DFT results

IrPt2Al2 (P-3m1) (at 20 GPa) was studied in r2SCAN, where its lowest q = 0 optical phonon frequency ν_opt (minus sign if imaginary) equals 145.4 cm-1.
Tl4H4TeSe3 (P1) was studied in N12 (remark: doubtful: it includes the strain energy of another functional's geometry), where its ΔEf equals 0.0 eV/atom.
Within PBEsol, FeAsTe (P21/c) (-3% uniaxial strain along [010]) (remark: without LO-TO splitting) is found to have a highest phonon wavenumber at q = 0 (without LO–TO splitting) of 346 cm-1.
Ba2AlSi (Amm2) was studied in PBEsol (remark: without LO-TO splitting), where its highest phonon wavenumber at q = 0 (without LO–TO splitting) equals 334 cm-1.
Within OFR2, B1 HfN (-1.2% [111] uniaxial strain) is found to have a mean atomic volume of 11 Å^3/atom. In the lab, unstrained HfN (Fm-3m) shows a volume of 11.53 Å³/atom (diffraction).
Within r2SCAN, BaVAsO6 (P312) is found to have a calculated electronic band gap of 1.8 eV.
V2Mo (Fmmm) was studied in PET-OMat-S (machine-learned potential), where its lowest q = 0 optical phonon frequency ν_opt (minus sign if imaginary) equals 153.6 cm-1.
Within PBEsol, ordered Mg0.25Zn0.75O (P-43m) (at 6 GPa) is found to have a mean atomic volume of 11 Å^3/atom.
Cs2TeBr3Cl3 (Cm) was studied in BLYP, where its calculated electronic band gap equals 2.4 eV.
Within PET-OMAD-S (machine-learned potential), HfVW2 (F-43m) is found to have a longitudinal sound speed in the polycrystalline material of 4.135 km/s, a transverse elastic wave velocity in the polycrystal of 1.793 km/s and a Debye temperature derived from elastic moduli of 239.1 K.
Within r2SCAN+D3(BJ), InSbSeTe2 (C2/m) (+2% [010] uniaxial strain) is found to have a mean atomic volume of 31 Å^3/atom.
ordered Ta0.5Nb0.5W0.5Mo0.5 (I4/mmm) was studied in HSE06, where its mean atomic volume equals 17 Å^3/atom.
Within r2SCAN, W2Pt (I4/mcm) is found to have a crystallographic density Dx of 19.10 g cm⁻³, a mean NN distance of 2.485 angstrom, an a-axis lattice constant of 6.211 angstrom, a c lattice constant of 5.072 angstrom and an average distance from the Pt site to its 10 nearest neighbors of 2.678 angstrom.
Within r2SCAN, Al4NP2Bi (Pmm2) is found to have a calculated electronic band gap of 0.0 eV.
Within PBEsol, CaWO4 (P2/c) is found to have a crystallographic density Dx of 6.285 g cm⁻³, a mean NN distance of 1.916 angstrom, an a-axis lattice constant of 5.151 angstrom, a lattice parameter b of 5.737 angstrom, a c lattice constant of 5.161 angstrom and a β (conventional cell) of 94.03 deg. When CaWO4 (scheelite, I41/a) is measured, the density is 6.1 g/cm³ (synthetic).
Within LDA, rock-salt BaTe (Fm-3m) (-1.5% (001) biaxial strain) is found to have a mean atomic volume of 39 Å^3/atom. As measured, unstrained BaTe (Fm-3m) has a volume of 42.62 Å³/atom (diffraction).
Ca8Pd3Au (P422) was studied in r2SCAN+D3(BJ)-ATM, where its density of states within about 0.4 eV of the Fermi energy equals 0.575 states/eV per atom.
AgGa3As2Te2 (P-4m2) was studied in PBEsol (remark: without LO-TO splitting), where its highest phonon wavenumber at q = 0 (without LO–TO splitting) equals 251 cm-1.
MnS2 (R-3m) (+2.4% (0001) biaxial strain) was studied in r2SCAN+rVV10, where its lowest q = 0 optical phonon frequency ν_opt (minus sign if imaginary) equals 255.9 cm-1.
PbCdZn6Se8 (P-42m) was studied in HSE06, where its calculated electronic band gap equals 1.0 eV.
Within rev-vdW-DF2, Na3H2At (I4/mmm) is found to have a ΔEf of -0.6 eV/atom.
LiNbO3-type ZnTiO3 (R3c) (-3% uniaxial strain along [0001]) was studied in r2SCAN, where its lowest q = 0 optical phonon frequency ν_opt (minus sign if imaginary) equals 127.7 cm-1, its mean high-frequency relative permittivity equals 5.630, its directionally averaged long-wavelength refractive index equals 2.373 and its optical anisotropy Δn (ne − no) equals -0.165.
ScZrTi2P2 (I4mm) was studied in PBEsol, where its a-axis lattice constant equals 3.667 angstrom, its c lattice constant equals 14.28 angstrom, its crystallographic density Dx equals 5.085 g cm⁻³ and its mean NN distance equals 2.628 angstrom.
Within vdW-DF2, Sc2HfTe4 (Cmmm) is found to have a lowest q = 0 optical phonon frequency ν_opt (minus sign if imaginary) of 41.53 cm-1.
Within SCAN+rVV10, MnPt5 (Cmmm) (+2% biaxial strain in the (010) plane, other dimensions held) is found to have a density of states within about 0.2 eV of the Fermi energy of 0.781 states/eV per atom, a spin polarisation in the vicinity of the Fermi level of 20.41 % and a highest spin moment of any atom of 4.143 μ_B.
Al5As2Sb3 (I-4m2) (+2% biaxial strain in the (001) plane, other dimensions held) was studied in r2SCAN, where its mean NN distance equals 2.601 angstrom, its minimum distance from As to its nearest neighbors equals 2.550 angstrom and its maximum distance from As to its first-shell neighbors equals 2.550 angstrom.
ScAgGa (Amm2) was studied in MACE-MPA-0 (machine-learned potential), where its mean atomic volume equals 19 Å^3/atom.
Al4LaY (F-43m) was studied in HSEsol, where its calculated electronic band gap equals 0.0 eV.
Within PET-OMAD-S (machine-learned potential), ordered Ge0.25Si0.75O2 (P2/m) is found to have a bulk modulus B of 268 GPa.
Within LDA, CsClF6 (R-3m) (-2% [11-20] uniaxial strain) is found to have a calculated Eg^dir of 3.319 eV.
Within HSE06+BSE, SiBr4 (I-43m) is found to have a lowest direct exciton binding energy of 2.288 eV, a lowest optically allowed excitonic transition energy of 4.210 eV and a BSE refractive index at 589 nm of 1.748.
SrZnO2 (P3121) was studied in HISS, where its mean atomic volume equals 15 Å^3/atom. As measured, SrZnO2 (Pnma) has a volume of 13.90 Å³/atom (diffraction).